Task: estimate the HSE12s result for Ca2P in Pnnm, #58.
Answer: V/N 32.4 Å3/atom

Q: What does rVV10 give for BiSb3P4Se4 in P1, #1 (on the lattice of BiSb3P4S4)?
A: The calculated bandgap is 0.35 eV.

Task: estimate the SevenNet-l3i5 (machine-learned potential) result for Y4C3 in I-43d.
Answer: softest optical mode frequency at q = 0 (negative if unstable) 97.24 cm^-1

Q: What does DFT-PBEsol give for CoCN2 in P63/mmc (-2% biaxial strain in the (0001) plane)?
A: The V/N is 8.3 Å3/atom.

Q: What does rVV10 give for PtGeS2Se in C2/m, #12?
A: The V/N is 23.3 Å3/atom.

Q: What does AM05 give for CaAuAs in Amm2, #38?
A: The calculated bandgap is 0.00 eV.

Task: estimate the DFT-PBEsol result for CsKLi4AsP in Pmm2 (on the lattice of CsRbLi4AsP).
Answer: softest optical mode frequency at q = 0 (negative if unstable) 47.41 cm^-1

Q: What does DFT-r2SCAN give for TiAl3-type VPd3 (-2% biaxial strain in the (001) plane)?
A: The out-of-plane strain ε_⊥ for the (001) orientation is 2.275 %.

In experiments on TlBr (Pm-3m), the zone-centre TO phonon is 43 cm⁻¹ (table mostly at 300 K).
Q: What does optB88-vdW give for rock-salt TlBr in Fm-3m, #225 (remark: without LO-TO splitting)?
A: The top zone-centre optical mode is 60 cm^-1.

Task: estimate the DFT (LDA) result for FeCu2Zn4 in I4/mmm, #139 (remark: doubtful: the run may have ended in a false, metastable or unconverged electronic or spin state).
Answer: electronic DOS in a window of about ±0.2 eV centered on the Fermi energy 0.797 states/eV per atom and maximum local spin moment 0.000 Bohr magnetons

Task: estimate the r²SCAN+rVV10 result for Zn3Al2 in I4/mmm.
Answer: electronic DOS in a window of about ±0.2 eV centered on the Fermi energy 0.262 states/eV per atom

In experiments on P (P-1) at ambient pressure, the volume is 26.47 Å³/atom (158 K, diffraction).
Q: What does PET-MAD-S 1.6+D3(BJ) (machine-learned potential) give for white P in P-1 (at 1 GPa)?
A: The V/N is 23.7 Å3/atom.

Q: What does DFT-PBEsol give for Ti2GeSi3 in P4/nmm?
A: The V/N is 14.4 Å3/atom.

Q: What does DFT-r2SCAN give for Cu2ZnBr4 in I-42m?
A: The calculated direct band gap is 1.595 eV.

Q: What does HSE12s+SOC give for Cu2ZnHfS4 in I-42m, #121 (+1.6% biaxial strain in the (001) plane)?
A: The calculated bandgap is 2.45 eV.

Q: What does DFT-r2SCAN give for Cu4ZrS4 in I-42m, #121 (+0.8% biaxial strain in the (110) plane)?
A: The unit cell dimension a is 5.551 Å, the lattice parameter c is 10.83 Å, the ρ_calc is 4.716 g/cm^3, the mean nearest-neighbour distance is 2.333 Å, the shortest Zr nearest-neighbour distance is 2.405 Å and the longest Zr bond length in the first coordination shell is 2.413 Å.

As measured, unstrained Mg2SiO4 (forsterite, Pnma) has a static permittivity of 6.3 (at 1 MHz).
Task: estimate the DFT-PBEsol result for ringwoodite (Mg2SiO4) (+3% biaxial strain in the (110) plane, other dimensions held).
Answer: static k value 9.3

Task: estimate the DFT-r2SCAN result for ZrPt2Se4Te2 in P-3m1, #164 (remark: doubtful: it includes the strain energy of another functional's geometry).
Answer: ΔH_f -0.81 eV per atom

Task: estimate the PET-MAD-S 1.6 (machine-learned potential) result for SnZn3Se2STe in Cm.
Answer: bulk modulus B_0 45 GPa

Measurements on InS (Pnnm) find a volume of 23.29 Å³/atom (diffraction).
Q: What does r²SCAN+D3(BJ) give for InS in R-3m?
A: The V/N is 26.5 Å3/atom.

Q: What does PBEsol+SOC give for Cd2Gd2NiPtGe4 in C222, #21?
A: The net magnetic moment μ is 1.38 μ_B/atom.

Q: What does DFT-HSE06 give for LaAu2AgAl2 in P-3m1, #164 (on the lattice of SrAu2AgAl2)?
A: The calculated bandgap is 0.00 eV.

Task: estimate the MACE-MPA-0 (machine-learned potential) result for ZrCoPtZn in F-43m, #216.
Answer: elastic stiffness coefficient c11 151.2 GPa, elastic stiffness coefficient c12 176.0 GPa and elastic stiffness coefficient c44 70.25 GPa

Q: What does DFT (LDA) give for TiPtNi2 in Cmcm (remark: doubtful: it includes the strain energy of another functional's geometry)?
A: The ΔH_f is -0.68 eV per atom.

Task: estimate the PBEsol+DMFT result for Cu2Co2PtNi in P4/mmm, #123.
Answer: largest persistent d-electron local moment in the paramagnet 1.483 Bohr magnetons, largest instantaneous d-electron local moment 1.824 Bohr magnetons and m*/m_band 4.651

Task: estimate the WC result for gamma-TiCu in P4/nmm (+2.4% biaxial strain in the (100) plane).
Answer: calculated bandgap 0.00 eV

Task: estimate the PET-OMAD-S (machine-learned potential) result for Cd2Zn3S2Se3 in R3m.
Answer: elastic stiffness coefficient c44 20.00 GPa, ν_H 0.333, speed of sound (longitudinal, polycrystalline) 4.207 km/s, transverse sound velocity v_t of the polycrystalline aggregate 2.106 km/s and θ_D from the mean sound velocity 246.3 K

In the lab, KBO2 (R-3c) shows a volume of 14.37 Å³/atom (diffraction).
Task: estimate the SevenNet-0 (machine-learned potential) result for KBO2 in I-42d.
Answer: V/N 10.4 Å3/atom

Task: estimate the DFT-HSE06 result for VIr3 in Pm-3m.
Answer: electronic DOS in a window of about ±0.2 eV centered on the Fermi energy 0.331 states/eV per atom and Fermi velocity averaged over the Fermi surface 6.841 10⁵ m/s

Task: estimate the DFT-r2SCAN result for MgTlF3 fluoroperovskite.
Answer: static k value 14.5

Q: What does DFT-PBEsol give for BiScF6 in R-3, #148?
A: The calculated bandgap is 5.30 eV.

Q: What does DFT-HSE06 give for Ti6N in P-31m, #162 (+1.5% biaxial strain in the (0001) plane)?
A: The softest optical mode frequency at q = 0 (negative if unstable) is 179.1 cm^-1.